DD-RSH-CAM gives Fe on the Mo site (Fe<sub>Mo</sub>) (next to 3 S and 3 Se) in trigonal MoSSe (space group #156) (1 of 12 replaced) (remark: doubtful) a calculated widest gap in the density of states around E<sub>F</sub> of 0.216 eV. Experiment gives MoSSe (Janus 1H monolayer, P3m1) an optical gap of 1.75 eV (monolayer, 77 K, photoluminescence).